Computed values

orthorhombic dimanganese nitride (space group Pbcn), AFM, alternating (100) planes by optPBE-vdW → calculated band gap 0.00 eV
orthorhombic RbCNS (space group Pbcm), in the KCNS lattice by DFT-PBEsol → calculated band gap 3.90 eV
trigonal Cs-K-Bi compound Cs3K3Bi2 (space group P3m1) by DFT-HSE06 → calculated band gap 0.42 eV
stannite Cu2ZnGeS4 (space group I-42m) by BLYP → calculated band gap 0.53 eV; vs experiment: band gap 2.25 eV (stannite, 300 K, direct)
rhombohedral cadmium hafnate (space group R3), R3 ordering, 88% unlike pairs by DFT (LDA) → calculated band gap 2.33 eV
cubic Mg-Sc-Ir compound MgScIr4 (space group F-43m), [111] axis strained uniaxially by +1% by HSE12s+SOC → calculated band gap 0.00 eV
perovskite strontium stannate (space group Pnma), strained +1.8% in shear between [001] and [010] by evGW0@r2SCAN → calculated band gap 4.16 eV; vs experiment: unstrained SrSnO3 (Pnma): band gap 3.9 eV (powder, 295 K, UV-Vis-NIR reflectance)
monoclinic Ti-Co-Ni-Al compound Ti4CoNiAl5 (space group Pm), (010)-plane biaxial strain: -2% by DFT-HSE06 → calculated band gap 0.00 eV
cubic silver orthovanadate (space group P-43m) by DFT-HSE06 → calculated band gap 1.70 eV
MgAg2ZrSe4 (space group I-4), +2.4% biaxial strain in the (001) plane by AM05 → calculated band gap 1.55 eV
triclinic C10H2CuF12O4 (space group P-1), at 2 GPa by optB86b-vdW → calculated band gap 0.95 eV
rhombohedral tantalum molybdenum sulfide Ta4MoS10 (space group R3m), in the Ta4MoSe10 lattice by r2SCAN+rVV10 → calculated band gap 0.00 eV
orthorhombic silver iron gallium telluride AgFe2GaTe4 (space group Aem2) by DFT-HSE06 (remark: not the ground state; doubtful) → calculated band gap 0.54 eV
monoclinic magnesium cadmium zinc telluride Mg2CdZnTe4 (space group C2) by DFT-r2SCAN → calculated band gap 2.12 eV
tetragonal Cu-Fe-Al compound Cu4FeAl5 (space group P4/mmm) by OFR2 → calculated band gap 0.00 eV
tetragonal V-Nb-Mo compound V4Nb4Mo (space group I4/mmm) by DFT-r2SCAN → calculated band gap 0.00 eV
monoclinic strontium tungsten silver oxide Sr2WAgO6 (space group C2/m), [001] axis strained uniaxially by +1.2% by DFT-r2SCAN → calculated band gap 0.00 eV
hexagonal Hf2CBi (space group P63/mmc) by WC → calculated band gap 0.00 eV
orthorhombic iron disilicide (space group Cmce), at 6 GPa by DFT (LDA) → calculated band gap 0.74 eV; vs experiment: FeSi2 (β, Cmce) at ambient pressure: band gap 0.85 eV (direct)
tetragonal U-Sn compound USn3 (space group P4/mmm), (110)-plane biaxial strain: +1.5% by DFT-HSE06 → calculated band gap 0.00 eV; vs experiment: unstrained USn3 (Pm-3m): band gap 0 eV (a metal, no gap)
tetragonal lithium hexafluorotitanate (space group P42/mnm), (100)-plane biaxial strain: +2.4% by HSE12 (remark: doubtful: the cell may not be fully relaxed) → calculated band gap 7.35 eV
triclinic Co-Fe-Pt-Ni compound Co4FePtNi12 (space group P-1), [100] axis strained uniaxially by -1% by HSE12 → calculated band gap 0.00 eV
monoclinic rubidium potassium sulfide RbKS5 (space group Cm) by DFT-r2SCAN → calculated band gap 1.60 eV
tetragonal titanium niobium antimonide TiNbSb (space group I4mm) by MS0 → calculated band gap 0.00 eV
cubic copper(I) tetracyanoborate (space group P-43m) by DFT-HSE06 → calculated band gap 4.82 eV
tetragonal calcium iridium aluminum silicide CaIrAl4Si2 (space group P4/mmm) by DFT-HSE06 → calculated band gap 0.00 eV
orthorhombic Sr-Au-Sn compound Sr2AuSn (space group Amm2) by HSEsol → calculated band gap 0.00 eV
SrTaNO2 (space group Ima2) by DFT (LDA) → calculated band gap 0.82 eV; vs experiment: SrTaNO2 (I4/mcm): optical gap 2.1 eV (powder, diffuse reflectance onset)
orthorhombic Pt-Ni-Cu-Al compound Pt2Ni3CuAl6 (space group Amm2) by DFT-PBEsol → calculated band gap 0.00 eV
orthorhombic tantalum nickel boride TaNiB (space group Cmcm), at 8 GPa by HSE12s → calculated band gap 0.00 eV
rhombohedral potassium iron fluoride KFeF6 (space group R-3) by DFT-HSE06 → calculated band gap 3.56 eV
orthorhombic Ta-V-Pd compound Ta4VPd (space group Amm2), [100] axis strained uniaxially by +3% by DFT-r2SCAN → calculated band gap 0.00 eV